Computed values

When Li2Ba2BiSb [No. 74] (biaxially strained by -1% in the (001) plane) is calculated with HSE, the calculated lowest direct bandgap is 0.684 eV, the E_strained − E_unstrained is 1.339 meV/atom and the average of the two in-plane principal stresses (tension taken as positive) is -0.622 GPa. We ran mBEEF on YGaO3 [Pm-3m] (on the lattice of LaGaO3) and found that its calculated lowest direct bandgap is 3.979 eV. When PbAl2ZrO6 [No. 155] is calculated with PBE0@PBE, the calculated lowest direct bandgap is 5.111 eV. We ran GGA-PBEsol on Cs4RbLiO2Se [No. 123] and found that its calculated lowest direct bandgap is 0.919 eV. We ran GGA-PBEsol on BiAlO3 [No. 167] and found that its calculated lowest direct bandgap is 2.657 eV. We ran GGA-PBEsol on Cs2PoI6 [No. 225] (biaxially strained by +1.5% in the (110) plane) and found that its calculated lowest direct bandgap is 1.653 eV. When Cs2PtTeO6 [P-3m1] is calculated with r2SCAN-L, the calculated lowest direct bandgap is 2.951 eV. When C10H12N2 [P21/c] (at 1.5 GPa) is calculated with HSE06+D3(BJ), the calculated lowest direct bandgap is 4.880 eV and the orientationally averaged effective hole mass (harmonic average) is 1.532 m_e. We ran HSE12s on C12H12Sb2S2 [No. 2] (at a pressure of 3 GPa) and found that its calculated lowest direct bandgap is 1.951 eV. We ran evGW@r2SCAN on La4Y3AlO12 [P-1] (+2.4% biaxial strain in the (100) plane, other dimensions held) and found that its calculated lowest direct bandgap is 7.973 eV. We ran B1WC on Ag2Se [No. 63] (fixed Ag2S cell) and found that its calculated lowest direct bandgap is 1.710 eV. Experimentally, unstrained Ag2Se (P212121) has a band gap of 0.15 eV. We ran r²SCAN on InB4N5 [No. 82] and found that its calculated lowest direct bandgap is 5.286 eV. When F [No. 87] is calculated with HSE06+D3(BJ), the calculated lowest direct bandgap is 6.263 eV. When Sb2Si3S9 [P63/m] (-2% biaxial strain in the (0001) plane) is calculated with DD-PBE0, the calculated lowest direct bandgap is 2.826 eV. When Rb2KAs [P63/mmc] (-0.5% biaxial strain in the (0001) plane) is calculated with r²SCAN, the calculated lowest direct bandgap is 0.445 eV. We ran HSEsol+SOC on Cs2ZnSi [No. 63] and found that its calculated lowest direct bandgap is 0.920 eV and its orientationally averaged effective hole mass (harmonic average) is 0.656 m_e.